DFT results

Pb₂HfTiO₆ (P4mm), -1.5% biaxial strain in the (100) plane by PBEsol+U → calculated E_g 2.3 eV
ZnSiN2 (R3m), +1.6% biaxial strain in the (0001) plane by mBJ → calculated E_g 1.0 eV
SrCdF₄ (R3̄m), at 4 GPa by PBE0@PBE → calculated E_g 7.2 eV
Hg₄TeSeS₂ (Cm) by HSE (remark: doubtful: the step to a band edge, which was taken from another method's bands, may not hold here) → calculated E_g 0.0 eV
WMoO₆ (P2₁), +3.38% shear strain between [100] and [010] by WC → calculated E_g 1.1 eV
InAlN₂ (I4̄2d) by HSE06@PBE → calculated E_g 2.4 eV; vs experiment: Al0.5In0.5N (alloy, wurtzite, P63mc): optical gap = 2.56 eV (film, sputtered on sapphire, degenerate n-type 10^20-10^21 cm-3, Burstein-Moss shifted)
Pb₂TiRuO₆ (Pmm2), -0.8% biaxial strain in the (001) plane by HSE → calculated E_g 0.0 eV
VAsO₅ (P1̄) by DFT-LDA → calculated E_g 1.3 eV
cubic SrSnO3 (Pm-3m), on the lattice of BaSnO3 by GW (G0W0 from PBE) → calculated E_g 2.7 eV; vs experiment: unstrained SrSnO3 (Pnma): band gap = 3.9 eV (powder, 295 K, UV-Vis-NIR reflectance)
Cd₂MgZnS₂Se₂ (Fmm2), -2.4% uniaxial strain along [010] by PBE0@PBE → calculated E_g 2.9 eV
ScInN₂ (P3m1), -1.5% biaxial strain in the (0001) plane by GW (G0W0 from PBE) → calculated E_g 2.2 eV
In₃GaAlSb₅ (Cm) by GGA-PBE → calculated E_g 0.0 eV
InGaAl2N4 (Cm), +2.4% uniaxial strain along [010], other dimensions held by HSE06@PBE → calculated E_g 3.0 eV
SnSiGe₂ (P4̄m2), +1% biaxial strain in the (001) plane by RPBE → calculated E_g 0.0 eV
RbKCa₂F₆ (Fm3̄m) by HSE06@PBE → calculated E_g 8.6 eV
Nb₂W₃ (Fmmm), -3% biaxial strain in the (001) plane by AM05 → calculated E_g 0.0 eV
RuCo3NiSi10 (Cm), at 12 GPa by rev-vdW-DF2 → calculated E_g 0.0 eV
CdZn2O3 (I-4m2), +1.5% biaxial strain in the (001) plane by GGA-PBEsol (remark: doubtful: the gap is so narrow that the bands may be crossed or inverted) → calculated E_g 0.1 eV
Li₃P (P6/mmm) by GLLB-SC → calculated E_g 2.4 eV
Pb (Fm3̄m), at 2 GPa by GGA-PBEsol → calculated E_g 0.0 eV; vs experiment: Pb (Fm-3m) at ambient pressure: band gap = 0 eV (a metal, no gap)
GaAl₂BN₄ (Amm2) by HSE06@PBE → calculated E_g 3.0 eV
CuTe, 2D form, +4.5% biaxial strain in its plane by GGA-PBE → calculated E_g 0.0 eV
zincblende CdSe by GGA-PBE → calculated E_g 0.5 eV; vs experiment: band gap = 1.7 eV (zincblende, 300 K)
Pb₂Zn₂SeSTe₂ (P3m1) by HSE06@PBE → calculated E_g 1.0 eV